Computed values

* K3LiMo3Se5 (space group P-1): HSE06 calculated least direct gap 1.26 eV, calculated band gap with spin-orbit coupling 1.16 eV
* CaSF (space group Cmce): r²SCAN net magnetic moment 0.00 μB per atom
* Zn2Ga2S5 (space group P1): r²SCAN shear modulus 32 GPa, Young's modulus 80 GPa
* YZrAs (space group P4/nmm): r²SCAN density 6.29 g/cm³, energy above competing phases 73 meV/atom, cohesive energy 5.36 eV/atom, states at Fermi level 0.53 per eV per atom
* La2MgO4(101) slab (space group Pbam): r²SCAN surface energy 0.76 J/m²
* rutile (TiO2), (110) surface: HSE06, with the vacuum from r2SCAN+rVV10 ionisation energy by HSE06 8.31 eV, electron affinity by HSE06 at the most stable face 4.92 eV [measured: ionisation energy = 8.2 eV ((110) face); TiO2 (rutile, P42/mnm): electron affinity = 4 eV]
* SbO(SO4)F(010) slab (space group P2_1/c): HSE06, as a correction to r2SCAN+rVV10 ionisation energy by HSE06 11.39 eV, electron affinity by HSE06 at the most stable face 7.70 eV
* chalcopyrite CuFeS2: r²SCAN shear modulus 27 GPa, Young's modulus 73 GPa [measured: shear modulus = 26.94 GPa (tetragonal chalcopyrite, ceramic, 300 K, derived from ultrasonic sound velocities), Young's modulus = 69.9 GPa (tetragonal chalcopyrite, ceramic, 300 K, derived from ultrasonic sound velocities)]
* NiZnAs (space group F-43m): r2SCAN+rVV10 volume 14.6 Å³ per atom
* FeNi2Te (space group Cmcm): r²SCAN net magnetic moment 1.03 μB per atom
* Li2Al2GeTe6 (space group I-42d): r2SCAN+rVV10 density 4.38 g/cm³, energy above competing phases 385 meV/atom, cohesive energy 2.94 eV/atom, states at Fermi level 0.27 per eV per atom
* Mg13InTe7Se7 (space group P1): HSEsol net magnetic moment 0.00 μB per atom
* Zn17Ti15N32 (space group P1), (100) surface, slab: large: RPBE adsorption energy of H by RPBE -2.20 eV, adsorption energy of Cl by RPBE -0.99 eV, adsorption energy of H less that of Cl by RPBE -1.21 eV
* 2H-WS2 (space group P63/mmc): DD-r2SCANH with spin-orbit coupling excess of the least direct gap over the band gap by DD-r2SCANH 0.53 eV
* Ra2Ba2O(O2)3(001) slab (space group Pmma): HSE06, as a correction to r2SCAN ionisation energy by HSE06 at the most stable face 3.67 eV, electron affinity by HSE06 0.34 eV
* Rb2NaLiSrCa3I12 (space group C2): r2SCAN+rVV10 net magnetic moment 0.00 μB per atom
* Mg2Ir2Al (space group I4/mmm): r²SCAN density 9.93 g/cm³, energy above competing phases 19 meV/atom, cohesive energy 4.91 eV/atom, states at Fermi level 0.17 per eV per atom
* Y2ThSiON4 (space group I4/mcm): r²SCAN density 7.58 g/cm³, energy above competing phases -12 meV/atom, cohesive energy 6.72 eV/atom
* Bi16NiPtTi14O56 (space group C2): r²SCAN volume 12.9 Å³ per atom
* CsTaMoSe2S2 (space group Pmm2): r2SCAN+rVV10 shear modulus 26 GPa, Young's modulus 67 GPa
* CaSn2Sb2 (space group R-3m), interstitial H: r²SCAN change of the cell's net moment with one H atom added 0.00 μB
* stibnite-type Bi2S3: r²SCAN electronic permittivity by r2SCAN 11.86 [measured: electronic permittivity = 10.9 (orthorhombic)]
* La2Ga2I (space group P6_3/mmc): r2SCAN+rVV10 calculated band gap 0.00 eV
* Ir2Nb9N8 (space group R3m): LDA volume 11.2 Å³ per atom
* La5Y3O12(01-11) slab (space group P3m1): r²SCAN surface energy 0.95 J/m²
* LiAlSn2F12 (space group P-31c): r²SCAN electronic permittivity by r2SCAN 2.11
* Sc9Zr4Re23 (space group P31m), compare: elements: BEEF-vdW formation energy in BEEF-vdW -0.310 eV per atom, spread of the formation energy over BEEF-vdW's ensemble 0.094 eV per atom
* PbLa31O32Se8S16 (space group Pmm2): HSE06 calculated band gap 0.88 eV
* ZnInSnN3(110) slab (space group Cc): r2SCAN+rVV10 surface energy 1.72 J/m²
* BaMg2Bi2 (space group R-3m): HSE06+D3 density 6.19 g/cm³, energy above competing phases 260 meV/atom [measured: BaMg2Bi2 (Al2CaSi2 type, P-3m1): density = 5.95 g/cm³ (X-ray density)]
* TiPdSi (space group Pnma): r²SCAN formation energy -0.87 eV per atom
* Zr3(CN2)N3 (space group R3m): r²SCAN volume 12.5 Å³ per atom